rocksalt AlN by SevenNet-0 (machine-learned potential) -> bulk modulus 271 GPa; vs measured: bulk modulus = 295 GPa (powder, diamond anvil cell equation of state)
LaY(112̄0) surface (P6̄m2, No. 187), t_film = 7.1 Å by DFT (LDA) -> work function 3.07 eV
Ti₄CN (I4̄m2, No. 119) by DFT (LDA) -> density of states within about 0.2 eV of the Fermi level 0.518 states/eV per atom
SnZnSe2 (R3m) by revPBE+D3(BJ) -> hole mass (harmonic mean over directions) 0.359 m_e